| compound | symmetry | system | method | result | lab value |
|---|---|---|---|---|---|
| LiNpO4 | P21/c | - | r²SCAN+rVV10 | formation energy -2.59 eV per atom | - |
| Pd3Pb | Pm-3m | - | r²SCAN | volume 16.9 Å³ per atom | volume 16.16 Å³/atom (diffraction) |
| sample of SnS grown at 700 °C (anion share 0.8) with 10^20.5 Na and 10^20.7 Sb dopant atoms per cubic centimeter | - | - | r²SCAN | log10 of the holes per cm³ 20.28; acceptor level 0.00141 eV; log10 of the solubility per cm³ 20.99; supersaturation 0.0802 eV | - |
| (10-14)-oriented CoKO2 surface | R-3m, rhombohedral | non-spin-polarized | r²SCAN+rVV10 | ionization potential 2.56 eV | - |